At the vdW-DF-cx level, Pb₄O₂SBr₂ [C2/m] shows a theoretical electronic band gap of 1.68 eV.
According to PBEsol, a (112̄0)-oriented surface of Sc₄Ru₂PdGa [R3̄m] (6.8 Å thick layer) has a theoretical electronic band gap of 0.00 eV.
At the HISS level, a thin (101)-oriented layer of NbIr (t ≈ 9 Å, outermost Nb atoms replaced with Mn) shows a theoretical electronic band gap of 0.00 eV.
At the PBEsol level, a (010)-oriented surface of Ta₃WMo [C2/m] (4.5 Å thick layer) shows a theoretical electronic band gap of 0.00 eV.
At the r2SCANh level, ordered Ba₃Hf₁.₅Zr₀.₅O₇ [Amm2] shows a theoretical electronic band gap of 4.82 eV.
According to PBEsol, a (100)-oriented surface of Y₄Ga₂O [I4/mmm] (4.5 Å thick layer) has a theoretical electronic band gap of 0.00 eV.
At the HSE06 level, TaMo2MnRu2 [I4/mmm] shows a theoretical electronic band gap of 0.00 eV.
According to HSE06, a thin (110)-oriented layer of Fe₂CuAl₃ (t ≈ 8 Å, outermost Cu atoms replaced with Au) has a theoretical electronic band gap of 0.00 eV.
Experimentally, bulk Ba2YNbO6 (Fm-3m) has a band gap of 3.8 eV (powder, diffuse reflectance). According to HSE06@PBE, a (110)-oriented surface of Ba₂YNbO₆ [Fm3̄m] (8.9 Å thick layer) has a theoretical electronic band gap of 3.79 eV.
At the vdW-DF level, a (100)-oriented surface of Ir₃Zn [I4/mmm] (5.7 Å thick layer) shows a theoretical electronic band gap of 0.00 eV.
According to HSE06, Mg2PtSn [P63/mmc] has a theoretical electronic band gap of 0.00 eV.
As measured, bulk ScRuSi (Pnma) has a band gap of 0 eV (a metal, no gap). At the HSE06 level, a (101̄0)-oriented surface of hexagonal ScRuSi (5.9 Å thick layer) shows a theoretical electronic band gap of 0.00 eV.
At the HSE06 level, the (010) surface of VRh5 [Cmmm] (16.9 Å film) shows a theoretical electronic band gap of 0.00 eV.
According to r²SCAN, the (100) surface of Rb2N3I [P4/mbm] (12.4 Å film) has a theoretical electronic band gap of 4.59 eV.
At the PBEsol level, a (101̄1)-oriented surface of Co₂Cu₂Al [R3̄m] (6.6 Å thick layer) shows a theoretical electronic band gap of 0.00 eV.
According to HSEsol, the (110) surface of Hf3Mn2Pd [P4/mmm] (6.7 Å film) has a theoretical electronic band gap of 0.00 eV.